compound & symmetry & case & method & remark & result & experiment \\
\hline
SnY$_4$Mg$_3$ & R$\bar{3}$m, no. 166 & -2.4% uniaxial deformation along [11$\bar{2}$0] & r2SCAN & - & lattice parameter c 26.22 angstrom; calculated density 4.270 g/cm^3; nearest-neighbor distance averaged over all atoms 3.210 angstrom; shortest center-to-vertex distance in the Sn coordination polyhedron 3.236 angstrom; longest Sn–X distance (X = first-shell neighbor) 3.269 angstrom; average transverse strain 0.715 % & - \\
SnRh$_2$Ba & P6$_3$/mmc, no. 194 & biaxially strained by -3% in the (10$\bar{1}$0) plane & r2SCAN & - & lattice parameter c 10.86 angstrom; calculated density 7.899 g/cm^3; nearest-neighbor distance averaged over all atoms 2.750 angstrom; shortest center-to-vertex distance in the Ba coordination polyhedron 3.117 angstrom; longest Ba–X distance (X = first-shell neighbor) 3.117 angstrom; ε$_⊥$ (normal to the (10$\bar{1}$0) plane) 1.952 % & - \\
CuNCO & P2$_1$/m, no. 11 & - & r²SCAN+D3(BJ) & doubtful & lattice parameter c 5.713 angstrom & - \\
MnCrV$_4$ & P4/mmm, no. 123 & biaxially strained by +2.4% in the (100) plane & r2SCAN & - & lattice parameter c 9.060 angstrom; calculated density 6.747 g/cm^3; nearest-neighbor distance averaged over all atoms 2.510 angstrom; shortest center-to-vertex distance in the Cr coordination polyhedron 2.517 angstrom; longest Cr–X distance (X = first-shell neighbor) 2.517 angstrom; ε$_⊥$ (normal to the (100) plane) -1.488 % & - \\
V3As2 & P4/m & -4.5% biaxial strain in the (110) plane & PBEsol & - & lattice parameter c 3.104 angstrom; calculated density 7.515 g/cm^3; nearest-neighbor distance averaged over all atoms 2.408 angstrom; shortest center-to-vertex distance in the As coordination polyhedron 2.350 angstrom; longest As–X distance (X = first-shell neighbor) 2.737 angstrom; ε$_⊥$ (normal to the (110) plane) 3.975 % & unstrained V3As2 (P4/m): a = 9.413, c = 3.336 Å (diffraction) \\
scheelite-type BaWO4 & I41/a & -1% biaxial strain in the (100) plane & HSE06 & - & lattice parameter c 12.59 angstrom; calculated density 6.342 g/cm^3; nearest-neighbor distance averaged over all atoms 1.940 angstrom; shortest center-to-vertex distance in the O coordination polyhedron 1.782 angstrom; longest O–X distance (X = first-shell neighbor) 1.784 angstrom; ε$_⊥$ (normal to the (100) plane) 1.048 % & unstrained BaWO4 (tetragonal, I41/a): a = 5.64, c = 12.689 Å, density 6.4 g/cm³ \\
AlSc$_4$AgSe$_8$ & P$\bar{4}$2m, no. 111 & -2.4% uniaxial deformation along [100] & HSE06 & - & lattice parameter c 11.57 angstrom; calculated density 3.830 g/cm^3; nearest-neighbor distance averaged over all atoms 2.488 angstrom; shortest center-to-vertex distance in the Ag coordination polyhedron 2.676 angstrom; longest Ag–X distance (X = first-shell neighbor) 2.676 angstrom; average transverse strain 0.985 % & - \\
Hf$_{4}$MoWPb$_{2}$ & P4/mmm, #123 & +2% biaxial strain in the (100) plane & r2SCAN & - & lattice parameter c 6.667 angstrom; calculated density 14.11 g/cm^3; nearest-neighbor distance averaged over all atoms 2.912 angstrom; shortest center-to-vertex distance in the Pb coordination polyhedron 3.054 angstrom; longest Pb–X distance (X = first-shell neighbor) 3.527 angstrom; ε$_⊥$ (normal to the (100) plane) -2.074 % & - \\
Sc$_2$Ba$_2$O$_5$ & C2/m, no. 12 & - & r2SCAN & doubtful: two programs disagree under PBEsol & lattice parameter c 6.292 angstrom & - \\
V2GaC & P63/mmc & +0.5% uniaxial strain along [1-100] & r2SCAN & - & lattice parameter c 12.76 angstrom; calculated density 6.453 g/cm^3; nearest-neighbor distance averaged over all atoms 2.180 angstrom; shortest center-to-vertex distance in the Ga coordination polyhedron 2.692 angstrom; longest Ga–X distance (X = first-shell neighbor) 2.928 angstrom; average transverse strain -0.110 % & unstrained V2GaC (P63/mmc): a = 2.937, c = 12.875 Å (295 K, powder XRD), density 6.39 g/cm³ (theoretical density from lattice parameters) \\
AgAu$_5$Sb & P4/mmm, no. 123 & biaxially strained by -3% in the (100) plane & r2SCAN & - & lattice parameter c 8.007 angstrom; calculated density 14.84 g/cm^3; nearest-neighbor distance averaged over all atoms 2.838 angstrom; shortest center-to-vertex distance in the Sb coordination polyhedron 2.805 angstrom; longest Sb–X distance (X = first-shell neighbor) 2.865 angstrom; ε$_⊥$ (normal to the (100) plane) 4.685 % & - \\
C5H4N2O3Te2 & P-1 & - & rVV10 & doubtful & lattice parameter c 9.564 angstrom & - \\
Ga$_2$W$_3$Nb$_3$ & R32, no. 155 & biaxially strained by +1.5% in the (11$\bar{2}$0) plane & r2SCAN & - & lattice parameter c 8.852 angstrom; calculated density 12.24 g/cm^3; nearest-neighbor distance averaged over all atoms 2.606 angstrom; shortest center-to-vertex distance in the W coordination polyhedron 2.518 angstrom; longest W–X distance (X = first-shell neighbor) 3.200 angstrom & - \\
L1₁-ordered CuPt & - & -1% uniaxial deformation along [11$\bar{2}$0] & r2SCAN & - & lattice parameter c 12.84 angstrom; calculated density 15.79 g/cm^3; nearest-neighbor distance averaged over all atoms 2.650 angstrom; shortest center-to-vertex distance in the Cu coordination polyhedron 2.650 angstrom; longest Cu–X distance (X = first-shell neighbor) 2.718 angstrom; average transverse strain 0.311 % & unstrained CuPt (L1_1 (rhombohedral, ordered), R-3m): a = 2.7, c = 12.9 Å; unstrained CuPt (hongshiite, R-3m): density 15.75 g/cm³ \\
Pt$_4$LiCa$_2$Ge$_3$ & P$\bar{4}$m2, no. 115 & - & r2SCAN & doubtful: two programs disagree under PBEsol & lattice parameter c 10.50 angstrom & - \\
Zr$_3$HfO$_8$ & I$\bar{4}$2m, no. 121 & biaxially strained by -0.75% in the (100) plane & r2SCAN & - & lattice parameter c 10.35 angstrom; calculated density 7.244 g/cm^3; nearest-neighbor distance averaged over all atoms 2.065 angstrom; shortest center-to-vertex distance in the O coordination polyhedron 2.050 angstrom; longest O–X distance (X = first-shell neighbor) 2.086 angstrom; ε$_⊥$ (normal to the (100) plane) 0.304 % & - \\
Pt$_3$Te$_2$ & R32, no. 155 & biaxially strained by +0.75% in the (11$\bar{2}$0) plane & r2SCAN & - & lattice parameter c 8.138 angstrom; calculated density 13.02 g/cm^3; nearest-neighbor distance averaged over all atoms 2.654 angstrom; shortest center-to-vertex distance in the Te coordination polyhedron 2.654 angstrom; longest Te–X distance (X = first-shell neighbor) 2.730 angstrom; ε$_⊥$ (normal to the (11$\bar{2}$0) plane) -0.757 % & - \\
AgRbBr$_3$ & I4/m, no. 87 & +2% uniaxial deformation along [100] & PBEsol & - & lattice parameter c 10.56 angstrom; calculated density 4.785 g/cm^3; nearest-neighbor distance averaged over all atoms 2.800 angstrom; shortest center-to-vertex distance in the Rb coordination polyhedron 3.651 angstrom; longest Rb–X distance (X = first-shell neighbor) 3.862 angstrom; average transverse strain -0.789 % & - \\
ZrTe$_2$O$_6$ & P$\bar{3}$m1, no. 164 & - & r²SCAN+D3(BJ) & doubtful & lattice parameter c 5.226 angstrom & - \\
InAgSe$_2$ & P4$_2$/m, no. 84 & +0.5% uniaxial deformation along [100] & HSE06 & - & lattice parameter c 6.885 angstrom; calculated density 4.100 g/cm^3; nearest-neighbor distance averaged over all atoms 2.523 angstrom; shortest center-to-vertex distance in the Ag coordination polyhedron 2.491 angstrom; longest Ag–X distance (X = first-shell neighbor) 2.492 angstrom; average transverse strain -0.048 % & unstrained InAgSe2 (chalcopyrite, I-42d): density 5.8 g/cm³ \\
θ-Al2Cu & I4/mcm & -2.25% uniaxial strain along [100] & r2SCAN & - & lattice parameter c 4.845 angstrom; calculated density 4.558 g/cm^3; nearest-neighbor distance averaged over all atoms 2.500 angstrom; shortest center-to-vertex distance in the Cu coordination polyhedron 2.423 angstrom; longest Cu–X distance (X = first-shell neighbor) 2.545 angstrom; average transverse strain 0.690 % & unstrained Al2Cu (I4/mcm): density 4.35 g/cm³; unstrained Al2Cu (theta, tetragonal, I4/mcm): a = 6.067, c = 4.877 Å (diffraction) \\
Ba2LaTaO6 & R-3 & -0.75% uniaxial strain along [1-100] & HSE06 & - & lattice parameter c 14.88 angstrom; calculated density 7.129 g/cm^3; nearest-neighbor distance averaged over all atoms 2.176 angstrom; shortest center-to-vertex distance in the O coordination polyhedron 2.000 angstrom; longest O–X distance (X = first-shell neighbor) 2.001 angstrom; average transverse strain 0.372 % & - \\
Ag$_3$GeF$_7$ & R3m, no. 160 & +3% uniaxial deformation along [11$\bar{2}$0] & PBEsol & - & lattice parameter c 9.728 angstrom; calculated density 6.146 g/cm^3; nearest-neighbor distance averaged over all atoms 2.044 angstrom; shortest center-to-vertex distance in the Ag coordination polyhedron 2.359 angstrom; longest Ag–X distance (X = first-shell neighbor) 2.624 angstrom; average transverse strain -1.190 % & - \\
Ni$_{12}$Zr$_2$Si$_7$ & P$\bar{3}$, no. 147 & biaxially strained by -3.6% in the (11$\bar{2}$0) plane & r2SCAN & - & lattice parameter c 3.417 angstrom; calculated density 7.270 g/cm^3; nearest-neighbor distance averaged over all atoms 2.281 angstrom; shortest center-to-vertex distance in the Ni coordination polyhedron 2.199 angstrom; longest Ni–X distance (X = first-shell neighbor) 2.783 angstrom; ε$_⊥$ (normal to the (11$\bar{2}$0) plane) 3.756 % & - \\
Zn$_4$Cu$_3$Mn & P4/mmm, no. 123 & biaxially strained by +1.5% in the (100) plane & PBEsol & - & lattice parameter c 13.86 angstrom; calculated density 8.344 g/cm^3; nearest-neighbor distance averaged over all atoms 2.573 angstrom; shortest center-to-vertex distance in the Zn coordination polyhedron 2.567 angstrom; longest Zn–X distance (X = first-shell neighbor) 2.739 angstrom; ε$_⊥$ (normal to the (100) plane) -1.476 % & - \\
Tl$_2$Te & P$\bar{3}$m1, no. 164 & - & HSE06 & - & lattice parameter c 5.634 angstrom; calculated density 7.879 g/cm^3; nearest-neighbor distance averaged over all atoms 3.243 angstrom; shortest center-to-vertex distance in the Tl coordination polyhedron 3.243 angstrom; longest Tl–X distance (X = first-shell neighbor) 3.600 angstrom & - \\
SnGeSeTe & R3m, no. 160 & biaxially strained by -1% in the (10$\bar{1}$0) plane & HSE06 & - & lattice parameter c 21.55 angstrom; calculated density 6.045 g/cm^3; nearest-neighbor distance averaged over all atoms 2.821 angstrom; shortest center-to-vertex distance in the Te coordination polyhedron 2.825 angstrom; longest Te–X distance (X = first-shell neighbor) 2.854 angstrom; ε$_⊥$ (normal to the (10$\bar{1}$0) plane) 0.692 % & - \\
YRu3Si2 & P6/mmm & +2% biaxial strain in the (10-10) plane & r2SCAN & - & lattice parameter c 3.670 angstrom; calculated density 7.609 g/cm^3; nearest-neighbor distance averaged over all atoms 2.547 angstrom; shortest center-to-vertex distance in the Si coordination polyhedron 2.420 angstrom; longest Si–X distance (X = first-shell neighbor) 2.444 angstrom; ε$_⊥$ (normal to the (10$\bar{1}$0) plane) -1.847 % & - \\
BiAu$_2$TlCl$_6$ & R$\bar{3}$, no. 148 & - & r2SCAN & doubtful & lattice parameter c 19.71 angstrom; mean distance d$_{avg}$ of the 3 nearest atoms from the Au site 2.453 angstrom & - \\
Sn$_4$Ru$_3$ & R$\bar{3}$m, no. 166 & - & PBEsol & doubtful & lattice parameter c 21.67 angstrom & - \\
Fe$_5$BGe$_2$ & I4/mcm, no. 140 & biaxially strained by +2% in the (100) plane & PBEsol & - & lattice parameter c 4.559 angstrom; calculated density 8.109 g/cm^3; nearest-neighbor distance averaged over all atoms 2.228 angstrom; shortest center-to-vertex distance in the Fe coordination polyhedron 2.166 angstrom; longest Fe–X distance (X = first-shell neighbor) 2.379 angstrom; ε$_⊥$ (normal to the (100) plane) -1.443 % & - \\
TaRu & P4/mmm & +1% biaxial strain in the (100) plane & r2SCAN & - & lattice parameter c 3.431 angstrom; calculated density 14.68 g/cm^3; nearest-neighbor distance averaged over all atoms 2.756 angstrom; shortest center-to-vertex distance in the Ru coordination polyhedron 2.756 angstrom; longest Ru–X distance (X = first-shell neighbor) 3.431 angstrom; ε$_⊥$ (normal to the (100) plane) -0.933 % & unstrained TaRu (L1_0, P4/mmm): density 14.83 g/cm³; unstrained TaRu (P4/mmm): a = 3.02, c = 3.37 Å (diffraction) \\